Computed values

Tb2PtZn (P21/m), (100) surface / DFT (r2SCAN) / work function φ: 3.5 eV
Li2Mg6Cu (P-3m1) / DFT (r2SCAN) / bulk modulus K: 40 GPa
In4AlAs3Se3 (Pmm2) / hybrid DFT (HSE06) / ΔE_f: -0.5 eV per atom
Pr2Al2Ge (Immm) / DFT (r2SCAN) / ΔE_f: -0.5 eV per atom
RbNbSBr4 (C2) / DFT (r2SCAN) / density: 3.82 g/cm³ / energy relative to competing phases: 17 meV atom⁻¹ / E_coh per atom: 3.54 eV per atom
(101)-oriented Ca3YPt4 surface (I4/mmm) / DFT (r2SCAN) / work function φ: 2.7 eV
NiRh3Zn4 (P4/mmm), (103) surface, no spin / DFT (r2SCAN) / work function φ: 4.6 eV
SrAl2O4 (P21/c) / DFT (r2SCAN) / density: 3.60 g/cm³ / energy relative to competing phases: -9 meV atom⁻¹ / E_coh per atom: 6.23 eV per atom
Mg2GeSiN4 (Pmn21) / HSE06, of the electrons alone, at long wavelengths / real part of the refractive index: 2.065 / Δn: 0.090
(310)-oriented Ni2Si surface (I4/mmm), no spin / DFT (r2SCAN) / work function φ: 4.8 eV; vs experimental value: Ni2Si (Pnma): work function = 4.94 eV
zinc-blende AlP / HSEsol / computed electronic band gap: 2.2 eV; vs experimental value: band gap = 2.45 eV (300 K)
Y2ZrN (Immm) / r2SCAN+rVV10 / ΔE_f: -1.0 eV per atom
Ag2HfTeO6 (R3), nitrogen dopant on an oxygen site / r2SCAN, against HSE06's band edges / donor transition level below the conduction band minimum: 2.04 eV / depth ΔE of the deepest defect level from the closer of E_c and E_v: 0.80 eV / dopant acceptor ionization energy E_A − E_V: 1.55 eV
Ti2P (P-62m) / DFT (r2SCAN) / density: 4.77 g/cm³ / energy relative to competing phases: 13 meV atom⁻¹ / E_coh per atom: 5.40 eV per atom / density of states at the Fermi level: 0.90 per eV per atom; vs experimental value: Ti2P (phase not stated): density = 4.67 g/cm³ (X-ray)
Ti3SnO8 (P2) / a fit to the RPA's screening (on r2SCAN's bands) / inverse screening length: 1.45 Å⁻¹
Sc3HfSi8 (Pmm2) / DFT (r2SCAN) / ΔE_f: -0.5 eV per atom
Hg3ZnS4 (I-42m) / hybrid DFT (HSE06) / computed min. direct gap: 1.01 eV
Ca4Bi6O13 (Amm2) / hybrid DFT (HSE06) / computed band gap including spin-orbit coupling: 2.87 eV / density: 7.15 g/cm³ / energy relative to competing phases: 12 meV atom⁻¹; vs experimental value: band gap = 2.82 eV (powder, diffuse reflectance)
WSi15C16 (I-43m) / DFT (r2SCAN) / bulk modulus K: 223 GPa
SmCrO3 (Pnma), (121) surface / DFT (r2SCAN) / r2SCAN molecular adsorption energy of NH3: -1.41 eV
BiB15Se16 (Cm) / a fit to the RPA's screening (on r2SCAN's bands) / inverse screening length: 1.27 Å⁻¹
Sc2Ir2O7 (Fd-3m) / DFT (r2SCAN) / ΔE_f: -2.2 eV per atom
LaGaTeO6 (P-31c) / DFT (r2SCAN) / ΔE_f: -2.2 eV per atom
Cu3TaTe4 (P-43m) / DFT (r2SCAN) / atomic volume: 26 Å³/atom